DFT results

- hcp Li (P6_3/mmc), (0001) facet, 5.0 Å thick film: r²SCAN work function 3.43 eV; vs experiment: Li (Im-3m): work function 2.93 eV (polycrystal, field emission)
- wurtzite GaP (P63mc), (10-10) surface, 13.3 Å film: PBE0@PBE calculated direct band gap 2.892 eV; vs experiment: GaP (wurtzite, P63mc): band gap 2.13 eV (nanostructure, 4 K)
- ordered Na1.5Li1.5Sb (P3m1), (11-20) facet, 10.1 Å thick film: HSE06@PBE ionization potential 3.72 eV
- NaC (I4_1/acd), (110) facet, 11.8 Å thick film: r²SCAN (remark: doubtful: it includes the strain energy of another functional's geometry) surface energy per unit area 0.50 J/m²